| formula | symmetry | system | theory | volume [Å³/atom] | lab value |
|---|---|---|---|---|---|
| In2GaAlSe6 | R3, rhombohedral | - | DFT (PBEsol) | 23.1 | - |
| LaGa2 | P6/mmm, hexagonal | - | PBE+D3 | 23.6 | volume 23.71 Å³/atom (diffraction) |
| Ag5InSn2 | Pmm2 | at 1 GPa | DFT-LDA | 18.6 | - |
| BaCuP | P6_3/mmc, hexagonal | +0.5% uniaxial strain parallel to [0001] | vdW-DF | 25.3 | - |